{"formula": "RbKLi2S2", "sg": "P4mm", "xc": "HSE06", "computed least direct gap [eV]": 3.97, "computed band gap with spin-orbit coupling [eV]": 3.88}
{"formula": "CaGd4ON4", "sg": "I4/m", "xc": "HSE06", "computed least direct gap [eV]": 1.13}
{"formula": "CaZn2As2", "sg": "P-3m1", "xc": "HSE06", "computed least direct gap [eV]": 1.29, "computed band gap with spin-orbit coupling [eV]": 1.20}
{"formula": "Ra2ScUO6", "sg": "Fm-3m", "xc": "HSE06", "computed least direct gap [eV]": 4.05}
{"formula": "Sn2SeS", "sg": "P21/m", "xc": "HSE06", "computed least direct gap [eV]": 1.42, "computed band gap with spin-orbit coupling [eV]": 0.93, "computed least direct gap with spin-orbit coupling [eV]": 1.40}
{"formula": "Y7PtBr12", "sg": "R-3", "xc": "r²SCAN+rVV10", "computed least direct gap [eV]": 0.42, "computed band gap with spin-orbit coupling [eV]": 0.18}
{"formula": "tetraphosphorus trisulfide", "sg": "Pnma", "xc": "r²SCAN+rVV10", "computed least direct gap [eV]": 2.60}
{"formula": "NaLa2CuS4", "sg": "Cmcm", "xc": "HSE06", "computed least direct gap [eV]": 2.06, "computed band gap with spin-orbit coupling [eV]": 1.99}
{"formula": "PbMgGe2Cl8", "sg": "P-1", "xc": "HSE06", "computed least direct gap [eV]": 4.43, "computed band gap with spin-orbit coupling [eV]": 3.74, "computed least direct gap with spin-orbit coupling [eV]": 3.89}
{"formula": "Pb2(BO3)F", "sg": "P63/m", "xc": "HSE06", "computed least direct gap [eV]": 4.43, "computed band gap with spin-orbit coupling [eV]": 4.22, "computed least direct gap with spin-orbit coupling [eV]": 4.22}
{"formula": "Rb3Cd2PdF9", "sg": "P-3m1", "xc": "HSE06", "computed least direct gap [eV]": 3.74}
{"formula": "Na2CS3", "sg": "C2/c", "xc": "r2SCAN", "computed least direct gap [eV]": 1.87}
{"formula": "SnWF5", "sg": "C2/c", "xc": "HSE06", "computed least direct gap [eV]": 2.86}
{"formula": "RbAg2TiF8", "sg": "P-1", "xc": "HSE06", "computed least direct gap [eV]": 1.15}
{"formula": "Li3Zn(CO3)(PO4)", "sg": "P21", "xc": "HSE06", "computed least direct gap [eV]": 6.98, "computed band gap with spin-orbit coupling [eV]": 6.55}
{"formula": "Rb3Sr2NpO6", "sg": "C2/m", "xc": "HSE06", "computed least direct gap [eV]": 3.11}
{"formula": "LiCr(PO4)(OH)", "sg": "P-1", "xc": "HSE06", "computed least direct gap [eV]": 4.83}
{"formula": "NaYCoCl6", "sg": "P-31c", "xc": "r²SCAN+U+rVV10", "computed least direct gap [eV]": 3.52}
{"formula": "K2SrHfH8", "sg": "I-4", "xc": "HSE06", "computed least direct gap [eV]": 3.28, "computed band gap with spin-orbit coupling [eV]": 3.26, "computed least direct gap with spin-orbit coupling [eV]": 3.26}
{"formula": "In2Te2S", "sg": "I41md", "xc": "HSE06", "computed least direct gap [eV]": 1.91, "computed band gap with spin-orbit coupling [eV]": 1.79, "computed least direct gap with spin-orbit coupling [eV]": 1.79}
{"formula": "PdSi3As2", "sg": "P1", "xc": "HSE06", "computed least direct gap [eV]": 0.64, "computed band gap with spin-orbit coupling [eV]": 0.09, "computed least direct gap with spin-orbit coupling [eV]": 0.62}
{"formula": "SrCa7Mn5Ti3O22", "sg": "P1", "xc": "HSE06", "computed least direct gap [eV]": 1.73}
{"formula": "C10H15N3O8", "sg": "P1", "xc": "HSE06", "computed least direct gap [eV]": 5.76, "computed band gap with spin-orbit coupling [eV]": 5.76}
{"formula": "Ba5Sn2P6", "sg": "Pbam", "xc": "HSE06", "computed least direct gap [eV]": 0.79, "computed band gap with spin-orbit coupling [eV]": 0.78, "computed least direct gap with spin-orbit coupling [eV]": 0.78}
{"formula": "KInSnCl4", "sg": "I4mm", "xc": "HSE06", "computed least direct gap [eV]": 2.14, "computed band gap with spin-orbit coupling [eV]": 1.95, "computed least direct gap with spin-orbit coupling [eV]": 1.95}
{"formula": "Cs2TlHg2F7", "sg": "I4/mmm", "xc": "HSE06", "computed least direct gap [eV]": 4.76, "computed band gap with spin-orbit coupling [eV]": 3.46, "computed least direct gap with spin-orbit coupling [eV]": 4.57}
{"formula": "PbFeP2O7", "sg": "P21/c", "xc": "r²SCAN+U", "computed least direct gap [eV]": 3.44, "computed band gap with spin-orbit coupling [eV]": 3.08}
{"formula": "Cs2RbSr2Cl7", "sg": "I4/mmm", "xc": "HSE06", "computed least direct gap [eV]": 6.31, "computed band gap with spin-orbit coupling [eV]": 6.17}
{"formula": "Cs2EuSnCl6", "sg": "Fm-3m", "xc": "HSE06", "computed least direct gap [eV]": 2.84, "computed band gap with spin-orbit coupling [eV]": 2.47}
{"formula": "Sr2GeSe4", "sg": "Ama2", "experiment": "band gap = 2.0 eV (optical)", "xc": "GW (G0W0@r²SCAN)", "computed least direct gap [eV]": 3.33, "quasiparticle weight at valence top": 0.77, "quasiparticle weight at conduction bottom": 0.80, "computed band gap with spin-orbit coupling [eV]": 3.23, "computed least direct gap with spin-orbit coupling [eV]": 3.30}
{"formula": "Mn2IrS4", "sg": "P4122", "xc": "r2SCAN", "computed least direct gap [eV]": 0.35, "computed band gap with spin-orbit coupling [eV]": 0.19}
{"formula": "Bi2RhS4", "sg": "C2/m", "xc": "HSE06", "computed least direct gap [eV]": 0.19}